Computed values

At the SCAN level, AlHfIrSr (space group F-43m) shows a mean atomic volume of 18.7 Å^3/atom.
In experiments on unstrained PbO2 (P42/mnm), the volume is 13.88 Å³/atom (diffraction). At the DFT (r2SCAN) level, PbO2 (space group I41/amd) (+3% biaxial strain in the (100) plane) shows a mean atomic volume of 16.6 Å^3/atom.
According to rVV10, MoS4Sn (space group Cm) (+1.5% isotropic strain within the (100) plane) has a mean atomic volume of 21.8 Å^3/atom.
According to hybrid DFT (HSE06), Pb4GeSn3 (space group Amm2) (-1.6% biaxial strain in the (010) plane) has a mean atomic volume of 36.0 Å^3/atom.